compound	symmetry	experiment	method	computed band gap Eg [eV]
As3S4Cl	Pmn2_1, No. 31	-	HSE	3.2
rock-salt rubidium iodide	-	band gap 6.1 eV (rocksalt)	HSE	4.9